{"compound": "Nb2Mo2CN3", "space_group": "P3m1", "system": "-2.4% uniaxial strain along [0001]", "method": "GGA-PBEsol", "average volume per atom [Å³ per atom]": 10.3}
{"compound": "RhAg3Cu4", "space_group": "I4/mmm", "method": "MACE-MPA-0 (machine-learned potential)", "average volume per atom [Å³ per atom]": 14.6}
{"compound": "monoclinic C14H24Si2", "space_group": "C2/m, monoclinic", "lab value": "volume = 10.27 Å³/atom (173 K, diffraction)", "method": "PET-OMAD-S+D3(BJ) (machine-learned potential)", "average volume per atom [Å³ per atom]": 9.1}
{"compound": "tetragonal Pd12Mn3Mo", "space_group": "P4/mmm, tetragonal", "method": "PET-OMat-S (machine-learned potential)", "average volume per atom [Å³ per atom]": 15.1}
{"compound": "perovskite KMgF3", "space_group": "Pm-3m", "lab value": "volume = 12.67 Å³/atom (diffraction)", "method": "r²SCAN", "average volume per atom [Å³ per atom]": 12.5}
{"compound": "orthorhombic AlB4N3P2", "space_group": "Fmm2, orthorhombic", "method": "rev-vdW-DF2", "average volume per atom [Å³ per atom]": 13.1}
{"compound": "hexagonal NiCu3", "space_group": "P6_3/mmc, hexagonal", "method": "MACE-MPA-0 (machine-learned potential)", "average volume per atom [Å³ per atom]": 11.7}
{"compound": "HfZnPd6", "space_group": "P4/mmm", "method": "r²SCAN", "average volume per atom [Å³ per atom]": 15.2}
{"compound": "cubic Au2MnMg", "space_group": "Fm-3m, cubic", "method": "r²SCAN", "average volume per atom [Å³ per atom]": 16.9}
{"compound": "orthorhombic AlPtCoTi", "space_group": "Pmma, orthorhombic", "method": "SevenNet-0 (machine-learned potential)", "average volume per atom [Å³ per atom]": 14.1}
{"compound": "orthorhombic Zn3GeS2Se2", "space_group": "Cmmm, orthorhombic", "method": "GGA-PBEsol", "average volume per atom [Å³ per atom]": 17.8}
{"compound": "tetragonal Rh2YB2C", "space_group": "I4/mmm, tetragonal", "system": "20 GPa", "method": "HSE12", "average volume per atom [Å³ per atom]": 11.2}
{"compound": "tetragonal Ru2BaGeP", "space_group": "I4mm, tetragonal", "method": "PET-OMAD-S (machine-learned potential)", "average volume per atom [Å³ per atom]": 19.8}
{"compound": "rhombohedral Sn2Te3", "space_group": "R-3m, rhombohedral", "method": "DFT-LDA", "average volume per atom [Å³ per atom]": 30.5}
{"compound": "monoclinic ordered LaTa0.5Nb0.5O4", "space_group": "C2, monoclinic", "system": "(100) biaxial strain, ε = -1.5%", "method": "SevenNet-l3i5 (machine-learned potential)", "average volume per atom [Å³ per atom]": 13.9}
{"compound": "tetragonal In2GeO", "space_group": "I-42d, tetragonal", "method": "SevenNet-l3i5 (machine-learned potential)", "average volume per atom [Å³ per atom]": 23.6}
{"compound": "kesterite SnZnCu2S4", "lab value": "volume = 20.02 Å³/atom (293 K, diffraction)", "method": "r²SCAN", "average volume per atom [Å³ per atom]": 19.8}
{"compound": "C2N4O4S3", "space_group": "C2/c", "system": "at 1.5 GPa", "lab value": "C2N4O4S3 (C2/c) at ambient pressure: volume = 15.61 Å³/atom (293 K, diffraction)", "method": "r2SCAN+D3(BJ)", "average volume per atom [Å³ per atom]": 13.7}
{"compound": "rhombohedral Pb3Ba", "space_group": "R-3m, rhombohedral", "method": "GGA-PBEsol", "average volume per atom [Å³ per atom]": 32.5}
{"compound": "monoclinic CH4N2S", "space_group": "P2_1/c, monoclinic", "system": "8 GPa", "lab value": "CH4N2S (P21/c) at ambient pressure: volume = 11.88 Å³/atom (diffraction)", "method": "PET-MAD-S 1.6+D3(BJ) (machine-learned potential)", "average volume per atom [Å³ per atom]": 8.7}
{"compound": "monoclinic TiCrN2", "space_group": "Cm, monoclinic", "method": "GGA-PBEsol", "average volume per atom [Å³ per atom]": 8.9}
{"compound": "tetragonal RhPt4", "space_group": "I4/m, tetragonal", "method": "GGA-PBEsol", "average volume per atom [Å³ per atom]": 14.7}
{"compound": "cubic SnK2Cl6", "system": "(001) biaxial strain, ε = +1%", "lab value": "unstrained SnK2Cl6 (Fm-3m): volume = 27.64 Å³/atom (diffraction)", "method": "GGA-PBEsol", "average volume per atom [Å³ per atom]": 27.4}
{"compound": "orthorhombic MoAs2", "space_group": "Cmc2_1, orthorhombic", "lab value": "MoAs2 (C2): volume = 16.77 Å³/atom (diffraction)", "method": "rMS-RPBEl", "average volume per atom [Å³ per atom]": 16.9}
{"compound": "Mo2Co5NiAl4", "space_group": "I4/mmm", "method": "EAM (force field)", "remark": "doubtful: it relaxed to a cell whose proportions differ from the given one's by over 8%", "average volume per atom [Å³ per atom]": 13.8}
{"compound": "monoclinic Cu2GeS3", "space_group": "Cc, monoclinic", "system": "(100) biaxial strain, ε = -2%", "method": "r²SCAN", "average volume per atom [Å³ per atom]": 17.8}
{"compound": "trigonal Pt3SnTe8", "space_group": "P-3m1, trigonal", "method": "r2SCAN+D3(BJ)", "average volume per atom [Å³ per atom]": 26.1}
{"compound": "tetragonal Al4Rh2Fe", "space_group": "I4/mmm, tetragonal", "method": "MACE-MPA-0 (machine-learned potential)", "average volume per atom [Å³ per atom]": 14.4}
{"compound": "ZrTa2Fe3", "space_group": "P4/mmm", "method": "OFR2", "average volume per atom [Å³ per atom]": 14.5}
{"compound": "monoclinic Ti2Zr2C3", "space_group": "C2/m, monoclinic", "method": "PET-OMAD-S (machine-learned potential)", "average volume per atom [Å³ per atom]": 13.1}
{"compound": "TlMnF6", "space_group": "R-3", "method": "r²SCAN", "average volume per atom [Å³ per atom]": 14.7}
{"compound": "tetragonal Al2NiIr2MnZr2", "space_group": "P-4m2, tetragonal", "method": "GGA-PBEsol", "average volume per atom [Å³ per atom]": 14.7}